Computed values

rigid-ion Morse (force field) run on spinel CoCr2O4 (space group Fd-3m), -1.6% biaxial strain in the (001) plane finished: volume = 10 Å³/atom; vs measured: unstrained CoCr2O4 (Fd-3m): volume = 10.34 Å³/atom (diffraction)
TPSS run on O5STi (space group Pnma) finished: volume = 14 Å³/atom; vs measured: volume = 12.95 Å³/atom (298 K, diffraction)
PBE run on stannic oxide (space group P6222) finished: volume = 23 Å³/atom; vs measured: SnO2 (P42/mnm): volume = 11.92 Å³/atom (diffraction)
Vashishta (force field) run on indium(III) phosphide, -1% uniaxial deformation along [110] finished: volume = 25 Å³/atom; vs measured: unstrained InP (F-43m): volume = 25.03 Å³/atom (diffraction)
PBE run on zinc-blende Si0.5Ge0.5 (space group F-43m) finished: volume = 22 Å³/atom
PET-OMat-S (machine-learned potential) run on rutile MgF2 (space group P42/mnm) finished: volume = 11 Å³/atom; vs measured: volume = 10.73 Å³/atom (diffraction)
Stillinger-Weber (force field) run on ordered Cd0.25Zn0.75S0.5Se0.5 (space group P3m1), -2.4% uniaxial deformation along [1-100] finished: volume = 22 Å³/atom
PBEsol+D3(BJ) run on CuAu-ordered In0.5Ga0.5Sb finished: volume = 30 Å³/atom
PBE run on Se5Ta2 (space group Cmmm) finished: volume = 29 Å³/atom
PET-OMAD-S (machine-learned potential) run on ordered Sn0.2Si0.8C (space group P3m1), -0.8% (0001) biaxial strain finished: volume = 11 Å³/atom
LDA run on zinc-blende gallium bismuthide (space group F-43m), at p = 4 GPa finished: volume = 28 Å³/atom
PBEsol run on AlGaZn (space group P4mm) finished: volume = 17 Å³/atom
LDA run on Cl3LiTl (space group Fm-3m) finished: volume = 31 Å³/atom
CHGNet 0.3.0 (machine-learned potential) run on Ag2Ni3SbO8 (space group R-3m) finished: volume = 12 Å³/atom
MACE-MPA-0 (machine-learned potential) run on Co2Rh (space group P-6m2) finished: volume = 12 Å³/atom
PBEsol run on LiScSTe (space group Pmm2), -3% biaxial strain in the (001) plane finished: volume = 21 Å³/atom
PBEsol run on Ge2NiPd (space group Pmc21), -3% (001) biaxial strain finished: volume = 14 Å³/atom
PBE run on CuInNi (space group P3m1) finished: volume = 15 Å³/atom
PET-OMat-S (machine-learned potential) run on CoNiRu2Si8 (space group Cm), -1% uniaxial deformation along [010] finished: volume = 14 Å³/atom
PBE run on O6Pb2SnTi (space group P4/mmm) finished: volume = 13 Å³/atom
CHGNet 0.3.0 (machine-learned potential) run on Li2O6TaV (space group R-3) finished: volume = 10 Å³/atom
SevenNet-0 (machine-learned potential) run on Bi2O6SnZn (space group R3) finished: volume = 14 Å³/atom
PBE run on W5Mo (space group Cmmm), -2% uniaxial strain along [100] finished: volume = 16 Å³/atom
MACE-MPA-0 (machine-learned potential) run on molybdenum mononitride (space group P-62m) finished: volume = 11 Å³/atom; vs measured: MoN (P63mc): volume = 10.01 Å³/atom (diffraction)